r2SCAN+D3(BJ) predicts that Bi2SSeTe (space group P21/m) has a volume of 30.6 Å³/atom. DFT (PBEsol) predicts that AuCu3-type Pu3Ga (remark: not the ground state) has a volume of 21.9 Å³/atom. DFT (LDA) predicts that Sb3Se4 (space group R-3m) has a volume of 25.6 Å³/atom. DFT (r2SCAN) predicts that ScAgW2O8 (space group I-4m2) has a volume of 13.9 Å³/atom. DFT (PBEsol) predicts that Pd4Ni (space group I4/mmm) has a volume of 13.8 Å³/atom. DFT (PBEsol) predicts that Ba2Sc2O2Te3 (space group C2/m) has a volume of 25.8 Å³/atom. HSE12s+SOC gives Hf4Bi7Sb (space group I-42m) a volume of 26.4 Å³/atom. DFT (PBEsol) gives HfV2WN2 (space group P4mm) a volume of 11.5 Å³/atom. PET-OMat-S (machine-learned potential) gives Ti3TaGa2C2 (space group P3m1) a volume of 14.0 Å³/atom. DFT (LDA) gives Sc6Ga2O (space group Fm-3m) a volume of 17.3 Å³/atom. r2SCAN+rVV10 predicts that ScCoP (space group Pnma) has a volume of 13.4 Å³/atom. DFT (r2SCAN) predicts that SrPt4Sb4P2 (space group Cc) has a volume of 22.0 Å³/atom. PET-MAD-S 1.6 (machine-learned potential) predicts that SnSi3C (space group Imm2) has a volume of 18.3 Å³/atom. PET-OMAD-S (machine-learned potential) predicts that WS2O (space group Cmme) (remark: doubtful: it relaxed to a cell whose proportions differ from the given one's by over 8%) has a volume of 22.1 Å³/atom. PET-MAD-S 1.6 (machine-learned potential) predicts that W7Ag (space group Cmmm) has a volume of 16.1 Å³/atom. PET-OMat-S (machine-learned potential) gives Ni5Pt3Si4 (space group I-42m) a volume of 13.7 Å³/atom. DFT (r2SCAN) predicts that V18CuNi2P3 (space group P3) has a volume of 12.4 Å³/atom. r2SCAN+D3(BJ) predicts that Ta3NbSeS11 (space group Pm) has a volume of 18.9 Å³/atom. DFT (r2SCAN) predicts that copper germanate (CuGeO3) (space group P2_1/c) has a volume of 10.2 Å³/atom. Measurements on CuGeO3 (Pmma) find a volume of 11.98 Å³/atom (diffraction). EAM (force field) gives TiTa2Mo3 (space group P4/mmm) a volume of 16.6 Å³/atom. DFT (r2SCAN) gives BaSrZn2Sn2 (space group P-3m1) a volume of 29.9 Å³/atom. DFT (r2SCAN) predicts that Y3IrO7 (space group Cmcm) has a volume of 12.7 Å³/atom. r2SCAN+D3(BJ) gives Mg6AuGa (space group I4/mmm) a volume of 19.5 Å³/atom. PET-OMAD-S (machine-learned potential) gives TiPdSi (space group Pnma) a volume of 14.5 Å³/atom. DFT (PBEsol) gives Li2BrI (space group Cm) a volume of 27.9 Å³/atom. DFT (r2SCAN) predicts that NaHoS2 (space group R-3m) (remark: not the ground state) has a volume of 22.4 Å³/atom. Experiment gives NaHoS2 (R-3m) a volume of 22.39 Å³/atom (293 K, diffraction). DFT (PBEsol) gives Sr2IrCdIn (space group Cm) a volume of 27.7 Å³/atom. PET-OMAD-S (machine-learned potential) predicts that Ta2Ge (space group Pnma) has a volume of 16.6 Å³/atom. DFT (r2SCAN) gives KNaLiLaI6 (space group R3) a volume of 41.7 Å³/atom. hybrid DFT (HSE06) predicts that Rh4As4Te3Se (space group R3) has a volume of 19.0 Å³/atom. DFT (r2SCAN) gives Ba2ZrTaO6 (space group Fm-3m) a volume of 14.3 Å³/atom. PET-OMAD-S (machine-learned potential) predicts that ZnCd3SSe2Te (space group Amm2) has a volume of 27.1 Å³/atom.